Experiment gives NdTaO4 (C2/c) a volume of 13.12 Å³/atom (diffraction). PBEsol gives NdTaO4 (P2/c) a volume of 12.9 Å³ per atom.

Experiment gives CaCrO4 (I41/amd) a volume of 13.89 Å³/atom (diffraction). WC gives CaCrO4 (I41/amd) a volume of 13.6 Å³ per atom.

EAM (force field) gives rhombohedral Ni$_{3}$Au$_{2}$ (R-3m, rhombohedral) a volume of 13.7 Å³ per atom.

GFN1-xTB (tight binding) predicts that tetragonal Al$_{2}$InGaP$_{4}$ (P-42m, tetragonal) has a volume of 22.7 Å³ per atom.